monoclinic Al1 As6 Ga3 In2 (space group P2) by HSEsol => calculated maximum gap around the Fermi energy 1.002 eV, calculated gap between the highest occupied and lowest unoccupied levels 1.002 eV
SrZn2P2 (space group P-3m1), In substituting for Zn, 1 in 12 by r²SCAN (remark: doubtful) => calculated maximum gap around the Fermi energy 0.810 eV [lab value: SrZn2P2 (P-3m1): optical gap 1.7 eV (an indirect gap, at an unstated temperature, from a diffuse-reflectance Tauc plot, on a powder)]
cubic Cd1 O8 Sc4 Zn1 (space group F-43m), neutral Cd antisite on the Sc site, supercell size: 28 atoms by N12-SX => calculated maximum gap around the Fermi energy 3.525 eV, calculated gap between the highest occupied and lowest unoccupied levels 0.092 eV, total magnetic moment per cell 1 μ_B, highest spin moment of any atom 0.149 μ_B
Pb8Sn2S5Se5 (space group P-1), In substituting for Sn, 1 in 4 by GAM (remark: doubtful: the moment doesn't fit the electron count, so bands are partly filled on this k-mesh) => calculated maximum gap around the Fermi energy 0.267 eV, calculated gap between the highest occupied and lowest unoccupied levels 0.000 eV
Sr2H2BrI (space group P4mm) by r2SCAN0 => calculated maximum gap around the Fermi energy 5.535 eV, calculated gap between the highest occupied and lowest unoccupied levels 5.535 eV
monoclinic Ag1 Au1 S4 (space group P2/c), P at the S position (site 1 of 2), 1 out of 16 by HSE => calculated maximum gap around the Fermi energy 0.369 eV, calculated gap between the highest occupied and lowest unoccupied levels 0.000 eV
rhombohedral I6 La1 Rb1 Tl2 (space group R3), Cd at the Tl position (site 1 of 2), 1 out of 6 by GGA-PBEsol => calculated maximum gap around the Fermi energy 1.389 eV, calculated gap between the highest occupied and lowest unoccupied levels 0.059 eV
YAgPd6O8 (space group Pm-3), neutral Pd interstitial, 32-atom cell by HSE => calculated maximum gap around the Fermi energy 0.598 eV, calculated gap between the highest occupied and lowest unoccupied levels 0.598 eV
orthorhombic Al1 As4 B2 Ga1 (space group Amm2), In at the Al position, 1 out of 4 by r2SCAN+rVV10 => calculated maximum gap around the Fermi energy 0.788 eV, calculated gap between the highest occupied and lowest unoccupied levels 0.788 eV
monoclinic Bi2 O5 Sr2 (space group P2₁/c) by r²SCAN => calculated maximum gap around the Fermi energy 2.521 eV, calculated gap between the highest occupied and lowest unoccupied levels 2.521 eV
NaCaLuH6 (space group P-6), neutral O interstitial, 54-atom cell by RS-DDH => calculated maximum gap around the Fermi energy 4.897 eV, calculated gap between the highest occupied and lowest unoccupied levels 4.897 eV
orthorhombic Ga4 In1 N5 (space group Imm2) by r2SCAN0 => calculated maximum gap around the Fermi energy 3.114 eV, calculated gap between the highest occupied and lowest unoccupied levels 3.114 eV [lab value: Ga4 In1 N5 (alloy, P63mc): band gap 2.58 eV (film, 51 nm, band-edge photoluminescence peak)]
monoclinic Ge2 N8 Si3 Zr1 (space group Cc), neutral interstitial Ge, supercell size: 28 atoms by LDA => calculated maximum gap around the Fermi energy 1.953 eV, calculated gap between the highest occupied and lowest unoccupied levels 0.502 eV
cubic B3 N6 Na1 Sr4 (space group Im-3m), neutral interstitial Sr, supercell size: 28 atoms by DD-PBE0 => calculated maximum gap around the Fermi energy 1.751 eV, calculated gap between the highest occupied and lowest unoccupied levels 1.727 eV
LiNb3O8 (space group P21/m), Cd substituting for Li, 1 in 4 by GGA-PBEsol (remark: doubtful: it relaxed to a cell whose proportions differ from the given one's by over 8%) => calculated maximum gap around the Fermi energy 2.623 eV, calculated gap between the highest occupied and lowest unoccupied levels 0.000 eV [lab value: undoped LiNb3O8 (P21/c): band gap 3.76 eV (powder, diffuse reflectance)]
tetragonal Bi2 O2 Sr5 (space group P4/mmm) by PBE0 => calculated maximum gap around the Fermi energy 1.889 eV, calculated gap between the highest occupied and lowest unoccupied levels 1.889 eV
orthorhombic Br1 Cl3 Pd1 Tl2 (space group Amm2), Te at the Br position, 1 out of 4 by HSE => calculated maximum gap around the Fermi energy 0.772 eV, calculated gap between the highest occupied and lowest unoccupied levels 0.772 eV, total magnetic moment per cell 1 μ_B, highest spin moment of any atom 0.399 μ_B
monoclinic Al3 Ga4 In1 P8 (space group Pm), Sn at the Ga position (site 3 of 3), 1 out of 8 by HSE => calculated maximum gap around the Fermi energy 1.879 eV, calculated gap between the highest occupied and lowest unoccupied levels 0.000 eV
orthorhombic Al4 O7 Sn1 (space group Pmn2₁), S at the O position (site 4 of 4), 1 out of 28 by r²SCAN (remark: doubtful: the cell isn't fully relaxed) => calculated maximum gap around the Fermi energy 4.007 eV, calculated gap between the highest occupied and lowest unoccupied levels 4.007 eV
rhombohedral C1 Ge6 Si7 (space group R3) by PBEsol+D3 => calculated maximum gap around the Fermi energy 0.562 eV, calculated gap between the highest occupied and lowest unoccupied levels 0.562 eV
chalcostibite copper antimony disulfide, I at the S position (4-fold site), dopant: I, 6.25% by GGA-PBEsol (remark: doubtful) => calculated maximum gap around the Fermi energy 0.255 eV [lab value: CuSbS2 (Pnma): optical gap 1.5 eV (surface oxidised to antimony oxide, optical measurements)]
orthorhombic Ba1 Mg1 O7 Te2 (space group Ama2), Bi at the Te position (4-fold site), 1 out of 12 by HSE => calculated maximum gap around the Fermi energy 2.564 eV, calculated gap between the highest occupied and lowest unoccupied levels 1.344 eV, total magnetic moment per cell 1 μ_B, highest spin moment of any atom 0.179 μ_B
rhombohedral I6 Rb1 Sc1 Tl2 (space group R3), Pb at the Tl position (site 1 of 2), 1 out of 6 by HSE => calculated maximum gap around the Fermi energy 2.517 eV, calculated gap between the highest occupied and lowest unoccupied levels 0.492 eV, highest spin moment of any atom 0.753 μ_B
Cd2Hg2SSe3 (space group R3m), P substituting for Se (next to 3 Cd and 1 Hg), 1 in 12 by HSE => calculated maximum gap around the Fermi energy 0.491 eV, calculated gap between the highest occupied and lowest unoccupied levels 0.000 eV